Calculated properties

crystal  space group  case  method  remark  result  expt.
SrPbGe2O6  P4/mmm  +0.75% uniaxial strain along [001]  SevenNet-0 (machine-learned potential)  -  average volume per atom 11.7 Å³ per atom  -
TiSe2  -  sheet, +1.2% biaxial strain in its plane  PW91  -  work function Φ 5.42 eV  -
In2Ga2PSb3  R3m  -  revPBE  doubtful  density of electronic states g(E) within roughly 0.2 eV on either side of the Fermi level 0.030 states/eV per atom  -
HgZnSe2 (mercury zinc selenide)  #156  -  DFT-LDA  -  average volume per atom 24.8 Å³ per atom  -
CuCoNi2Al4 intermetallic  #47  -  PET-OMat-S (machine-learned potential)  -  Hill shear modulus 66.97 GPa; E_VRH 174.8 GPa  -
Cd3Zn2Se5 (cadmium zinc selenide)  #160  -  DFT (PBEsol)  -  me* 0.06 m₀  -
manganese(II) oxide  #166  -  DFT-LDA  -  maximum local spin moment 4.184 Bohr magnetons  ordered moment 4.61 μB (for Mn, 2 K, neutron powder diffraction)
Zn2STe  #115  -  GLLB-SC  -  hole eff. mass (directional harmonic avg.) 0.269 m₀  -
NaIn2CrF6  Fm-3m  -  PBE+U  -  formation enthalpy -2.61 eV per atom  -
FeCoB2  P21/m  +3% uniaxial strain along [100], other dimensions held  DFT (PBE)  -  magnetization M 0.26 μB per atom  -
MgTaNbO6 (magnesium tantalum niobium oxide)  #102  +2.25% biaxial strain in the (001) plane, other dimensions held  DFT (PBEsol)  -  lowest optical-branch frequency at the BZ center (negative for an imaginary mode) -57.99 cm⁻¹; average high-frequency dielectric constant 5.541; orientationally averaged refractive index in the long-wavelength limit 2.354; extraordinary minus ordinary refractive index 0.097  -
Au3Ag4In5  P3m1  +0.5% biaxial strain in the (0001) plane  PBE+D3(BJ)  -  a 3.102 Å; cell parameter along the c axis 29.30 Å; density ρ 10.86 g/cm3; mean distance to the closest neighbouring atom 2.927 Å; minimum distance from Ag to its nearest neighbors 2.832 Å; longest center-to-vertex distance in the Ag coordination polyhedron 3.102 Å  -